Computed values

DFT (r2SCAN) run on (10-11) Au2La surface (space group P6/mmm), 10.8 Å film finished: surface energy per unit area = 0.80 J m⁻²
optB86b-vdW run on D0a Ni3Nb finished: density of states within about 0.2 eV of the Fermi energy = 0.640 states/eV per atom
DFT (r2SCAN) run on Ga3AsSb2 (space group I-4m2), neutral Sb antisite on the Ga site (Sb_Ga) (next to 4 Sb), 30-atom cell, from the pure elements finished: ΔEf = 2.28 eV
PW91 run on GaScCu2O4 (space group P-3m1), neutral Ga monovacancy (V_Ga), 32-atom cell finished: total spin moment per cell = 3 Bohr magnetons, largest on-site spin moment = 0.278 Bohr magnetons
DFT (r2SCAN) run on D023-ZrGa3 (space group I4/mmm), (100) surface, 4.0 Å film (remark: doubtful: it includes the strain energy of another functional's geometry) finished: surface energy per unit area = 1.33 J m⁻²
DFT (PBE) run on Zn2Li2PAs (space group R3m), neutral Li antisite on the Zn site (Li_Zn) (10-fold site), under +1.2% of biaxial strain in the (0001) plane ({111} on the underlying cubic axes), 24-atom cell (remark: doubtful) finished: total spin moment per cell = 0.250 Bohr magnetons, largest on-site spin moment = 0.018 Bohr magnetons
PBE+D3(BJ) run on HfSTe (space group P3m1), freestanding sheet, 2 layers finished: cleaving energy = 0.45 J m⁻²
DFT (PBE) run on AlIn2PAs2 (space group Cm) finished: directional harmonic mean hole mass ⟨1/mh*⟩⁻¹ = 0.093 mₑ, Hill shear modulus = 31.61 GPa, Hill-averaged Young's modulus = 80.27 GPa, ν (Hill average) = 0.270, HV (empirical estimate) = 4.772 GPa
DFT (PBE) run on MoWO6 (space group P4mm), neutral W monovacancy (V_W), 32-atom cell finished: total spin moment per cell = 3.998 Bohr magnetons, largest on-site spin moment = 1.609 Bohr magnetons
DFT (PBE) run on 4H-SiC (space group P63mc), Ga substituting for Si (site 1 of 2), 1 in 16 finished: cell length a = 3.102 angstrom, lattice constant c = 10.20 angstrom, average bond length at the dopant site (4 nearest neighbors) = 2.007 angstrom, volume change per atom = 1.258 %
rVV10 run on Cu3Se2 (space group P-421m), (100) surface, 12.5 Å film finished: E_vac − EF = 5.58 eV
PET-OMAD-S (machine-learned potential) run on W (space group Pm-3n) finished: atomic volume = 15.9 A^3/atom [observed: volume = 16.42 Å³/atom (diffraction)]
DFT (r2SCAN) run on (010) monoclinic cobalt monogermanide surface, 9.3 Å film finished: surface energy per unit area = 1.75 J m⁻²
DFT (LDA) run on (11-20) MgCdTe2 surface (space group P3m1), 9.1 Å film finished: EA = 3.65 eV
DFT (PBEsol) run on Cd2SeTe (space group Pmn21), (100) surface, 6.7 Å film finished: calculated Eg^dir = 1.752 eV
DFT (r2SCAN) run on rhombohedral FeF3 (space group R-3c), Cl substituting for F, 1 in 24 (remark: not the ground state) finished: substitution energy E_sub = 2.65 eV
DFT (PBEsol) run on (010) Rh4SrBaGe4 surface (space group C2/m), 8.4 Å film finished: density of states within about 0.2 eV of the Fermi energy = 0.539 states/eV per atom
PBE+D3(BJ) run on Sn2PtSSe5 (space group Cm), sheet, 2 layers finished: cleaving energy = 0.38 J m⁻²
DFT (PBEsol) run on (010) AlYGe surface (space group Cmcm), 5.2 Å film finished: mean distance to the closest neighbouring atom = 2.848 angstrom, separation of the film's two opposite outermost atomic planes = 3.319 angstrom, separation of the closest pair of atoms = 2.834 angstrom
DFT (PBE) run on HfZrVN3 (space group P3m1) (remark: doubtful) finished: atomic volume = 10.9 A^3/atom
DFT (PBE) run on LaLuO3 (space group P3m1) finished: cell length a = 3.754 angstrom, lattice constant c = 5.999 angstrom, density ρ = 8.209 g/cc, mean distance to the closest neighbouring atom = 2.263 angstrom, separation of the closest pair of atoms = 2.117 angstrom
DFT (r2SCAN) run on Zr2Hf4CN5 (space group Cm) finished: atomic volume = 11.9 A^3/atom
PET-OMAD-S (machine-learned potential) run on Ge3C (space group P-3m1), Sb substituting for Ge (next to 4 Ge), 1 in 24 finished: substitution energy E_sub = 1.23 eV
MACE-MPA-0 (machine-learned potential) run on silver perrhenate (AgReO4) (space group I41/a) finished: atomic volume = 15.8 A^3/atom [observed: volume = 14.18 Å³/atom (297 K, diffraction)]